{"formula": "ordered Hf0.5Ti0.5N", "sg": "P-6m2, No. 187", "xc": "MACE-MPA-0 (machine-learned potential)", "remark": "without LO-TO splitting", "ω_max(Γ) [cm-1]": 597}
{"formula": "Ga3AlAs4", "sg": "P3m1", "xc": "MACE-MPA-0+D3(BJ) (machine-learned potential)", "volume [Å3/atom]": 23}
{"formula": "Pt3Al", "sg": "Pm-3m", "xc": "r2SCAN", "density of states N(E) averaged over approximately E_F ± 0.2 eV [states/eV per atom]": 0.651, "average electron speed at the Fermi level [10⁵ m/s]": 3.982, "G_H [GPa]": 102.7, "E_VRH [GPa]": 271.0, "elastic constant C11 [GPa]": 352.9, "elastic constant C12 [GPa]": 197.5}
{"formula": "AlB7N8", "sg": "Cm", "case": "at 1 GPa", "xc": "r2SCAN+D3(BJ)", "remark": "doubtful", "directional harmonic mean hole mass ⟨1/m_h*⟩⁻¹ [m_0]": 1.066}
{"formula": "CdCl2-type nickel chloride", "case": "-3% biaxial strain in the (0001) plane", "xc": "PBE+D3(BJ)", "a [angstrom]": 3.345, "c lattice constant [angstrom]": 17.43, "mass per unit volume [g cm⁻³]": 3.822, "avg. NN distance r_NN [angstrom]": 2.359, "minimum distance from Cl to its nearest neighbors [angstrom]": 2.359, "longest Cl–neighbour distance in the first coordination sphere [angstrom]": 2.359, "measured": "unstrained NiCl2 (R-3m): a = 3.48 Å, density = 3.51 g/cm³ (298 K)"}
{"formula": "hexagonal close-packed osmium", "xc": "LDA", "remark": "without LO-TO splitting", "ω_max(Γ) [cm-1]": 225}
{"formula": "As2Ga3P", "sg": "Imm2, No. 44", "xc": "PBEsol", "volume [Å3/atom]": 22}
{"formula": "GeLaNi", "sg": "P21/c, No. 14", "xc": "PBE", "a [angstrom]": 6.115, "unit-cell edge length b [angstrom]": 6.310, "c lattice constant [angstrom]": 7.640, "angle between the a and c axes of the conventional cell [°]": 122.2}
{"formula": "Mg2Si2Zn", "sg": "P2/c, No. 13", "xc": "r2SCAN", "ΔH_f [eV/atom]": 0.1}
{"formula": "ordered AlP0.75Sb0.25", "sg": "Cm, No. 8", "xc": "r2SCAN", "minimum distance from Sb to its nearest neighbors [angstrom]": 2.581, "longest Sb–neighbour distance in the first coordination sphere [angstrom]": 2.630}
{"formula": "Nb7Co6", "sg": "R-3m", "xc": "revPBE", "calculated energy gap [eV]": 0.0}
{"formula": "NaSb2", "sg": "Fd-3m", "xc": "r2SCAN", "bulk modulus [GPa]": 39}
{"formula": "Ba2S6TiV", "sg": "P-3m1, No. 164", "xc": "PET-OMAD-S (machine-learned potential)", "volume [Å3/atom]": 21}
{"formula": "ZnTe (zinc telluride)", "sg": "P63mc, No. 186", "xc": "PBEsol", "volume [Å3/atom]": 28, "measured": "ZnTe (F-43m): volume = 28.22 Å³/atom (diffraction)"}
{"formula": "Fe2TiV", "sg": "P4/mmm, No. 123", "case": "+2% biaxial strain in the (001) plane", "xc": "PBEsol", "magnetization M [μB per atom]": 0.2}
{"formula": "omega-phase titanium", "case": "+3% biaxial strain in the (10-10) plane, other dimensions held", "xc": "GFN1-xTB (tight binding)", "remark": "without LO-TO splitting", "ω_max(Γ) [cm-1]": 258}
{"formula": "NbS2 (niobium disulfide)", "sg": "P-3m1, No. 164", "xc": "r2SCAN+rVV10", "density of states N(E) averaged over approximately E_F ± 0.2 eV [states/eV per atom]": 0.598, "average electron speed at the Fermi level [10⁵ m/s]": 4.505}
{"formula": "BaO6Pt2Sr", "sg": "P-6m2, No. 187", "xc": "MACE-MPA-0 (machine-learned potential)", "ΔH_f [eV/atom]": -1.6}
{"formula": "Ba2O6SnTi", "sg": "P4/mmm, No. 123", "xc": "PBE", "a [angstrom]": 5.803, "c lattice constant [angstrom]": 4.126, "mass per unit volume [g cm⁻³]": 6.421, "avg. NN distance r_NN [angstrom]": 2.197}
{"formula": "O6SnSr2Ti", "sg": "Fm-3m, No. 225", "case": "on the lattice of Ba2TiSnO6", "xc": "HSE06", "calculated energy gap [eV]": 4.5}
{"formula": "Bi2GeSnTe5", "sg": "P1, No. 1", "case": "P1 order with 56% unlike pairs", "xc": "PBEsol", "volume [Å3/atom]": 32}
{"formula": "δ-hafnium nitride", "case": "+2.4% biaxial strain in the (001) plane, other dimensions held", "xc": "PBEsol", "calculated energy gap [eV]": 0.0, "measured": "unstrained HfN (Fm-3m): band gap = 0 eV (a metal, no gap)"}
{"formula": "S3TaTeW", "sg": "P3m1, No. 156", "xc": "r2SCAN+rVV10", "remark": "doubtful: it includes the strain energy of another functional's geometry", "ΔH_f [eV/atom]": -0.9}
{"formula": "AlAs2Ga2P", "sg": "I-4m2, No. 119", "case": "+3% biaxial strain in the (001) plane", "xc": "PBE", "lowest zone-center optical phonon frequency (negative if imaginary) [cm-1]": 83.06}